Simulation summary

Task: estimate the rVV10 result for CuO4Sn3 [Amm2].
Answer: bulk modulus 35 GPa

Task: estimate the GGA-PBEsol result for MgInSc2Ni [Cmcm] (remark: doubtful: the cell and its end members may not have kept one structure).
Answer: energy of mixing from Mg2Sc2Ni and In2Sc2Ni in the I4/mmm structure -76.32 meV/atom

Q: What does GGA-PBEsol give for GeSi3Ti4 [Cmmm]?
A: The lowest optical phonon at the zone centre (negative if imaginary) is 109.0 cm⁻¹.

Q: What does GGA-PBEsol give for Cd4HgTe5 [I-4m2]?
A: The elastic constant C13 is 35.66 GPa, the elastic constant C33 is 51.90 GPa, the elastic constant C44 is 19.78 GPa, the Poisson's ratio (Hill average) is 0.347, the longitudinal speed of sound in a polycrystal is 3.106 km/s and the transverse speed of sound in a polycrystal is 1.504 km/s.

Q: What does HISS give for In3Pd2 [P-3m1] (uniaxially strained by +2% along [11-20], zero transverse strain)?
A: The calculated band gap is 0.00 eV.

Task: estimate the HSE result for β-HfMo2O8 [C2/c] (+1.5% uniaxial strain along [100]) (remark: without LO-TO splitting).
Answer: top optical phonon 1070 cm⁻¹

Task: estimate the sX-LDA result for GaLa3O [Pm-3m].
Answer: volume 24.4 Å³ per atom

Task: estimate the r²SCAN result for La2O2Zn [I4/mmm].
Answer: resistivity from phonons at 300 K (along c) 269.4 μΩ cm and electron-phonon coupling constant λ 0.950

Q: What does GGA-PBEsol give for Ba3Be2CaN4 [Amm2]?
A: The hole mass (harmonic mean over directions) is 0.703 m_e and the highest zone-centre vibration of the computed cell is 1222 cm⁻¹.

Q: What does HSE give for GeNi4Si [P4/mmm]?
A: The calculated band gap is 0.00 eV.

Q: What does r²SCAN give for Ruddlesden-Popper Ba2SnO4 [I4/mmm]?
A: The calculated smallest direct gap is 3.763 eV.

Q: What does optB88-vdW give for NbPd2 [Immm]?
A: The density of states within about 0.2 eV of the Fermi level is 0.613 states/eV per atom and the mean Fermi velocity is 5.533 10⁵ m/s.

Task: estimate the HSE result for Sr4SeTe3 [Cmmm].
Answer: calculated smallest direct gap 2.497 eV

Task: estimate the HSE result for BaRuP [P4/nmm] (on the lattice of SrRuP).
Answer: calculated band gap 0.00 eV

Q: What does GW (G0W0@r2SCAN) give for Ca2GaIn3Te8 [Pm]?
A: The calculated band gap is 1.59 eV.

Task: estimate the HSE06+BSE result for SrHfO3 [R-3].
Answer: refractive index at 589 nm with excitons 2.004

Q: What does GGA-PBEsol give for In4Pd3Pt5 [P-1]?
A: The energy of formation is -0.47 eV per atom.

Q: What does PBEsol on HSE06 bands + spin-orbit coupling give for CaKNaSn [F-43m]?
A: The electron mobility at 300 K (mean over directions) is 170.7 cm²/(V s) and the hole mobility at 300 K (mean over directions) is 37.26 cm²/(V s).

Task: estimate the HSE result for SrMgS2O8 [P-3m1].
Answer: lowest optical phonon at the zone centre (negative if imaginary) -46.36 cm⁻¹

Q: What does r²SCAN give for CoNi3Pt2 [P3m1]?
A: The volume is 12.6 Å³ per atom.

Task: estimate the DFT-LDA result for AsBi2H3Sr3Zn3 [R3].
Answer: volume 19.7 Å³ per atom

Task: estimate the GGA-PBEsol result for BaS4Sr3 [P4/mmm].
Answer: lowest optical phonon at the zone centre (negative if imaginary) 52.92 cm⁻¹, mean electronic relative permittivity 4.897, long-wavelength refractive index (mean over directions) 2.213 and birefringence (extraordinary less ordinary index) -0.002

Q: What does HSE give for CrB-type BNb [Cmcm] ((010) in-plane biaxial strain of +4.5%)?
A: The calculated band gap is 0.00 eV.
Experimentally, unstrained BNb (Cmcm) has a band gap of 0 eV (a metal, no gap).

Task: estimate the DFT-LDA result for CuPt8 [I4/mmm].
Answer: energy of formation -0.04 eV per atom

Task: estimate the LAK result for AlAsIn2P2 [Cm] (pressurized to 1.5 GPa).
Answer: calculated band gap 1.88 eV

Task: estimate the DFT-LDA result for AgAs2AuO4 [Pm].
Answer: mean electron mass 0.50 electron masses

Q: What does DFT-LDA give for SiO2 [C2]?
A: The volume is 16.4 Å³ per atom.
In the lab, SiO2 (P3121) shows a volume of 12.58 Å³/atom (diffraction).

Task: estimate the SOGGA result for MgHfSiO5 [Cc].
Answer: mean electronic relative permittivity 3.395 and long-wavelength refractive index (mean over directions) 1.843

Task: estimate the HSE result for As3Au4PSr4 [Imm2].
Answer: calculated band gap 0.71 eV

Q: What does HSE give for Al4AsNP2 [R3m] (pressurized to 6 GPa)?
A: The calculated band gap is 0.59 eV.

Q: What does r²SCAN give for Sr3Mg2Cu2As4 [P-3m1]?
A: The calculated band gap is 0.58 eV.

Task: estimate the HSE result for AuSiSr [P-6m2].
Answer: volume 24.6 Å³ per atom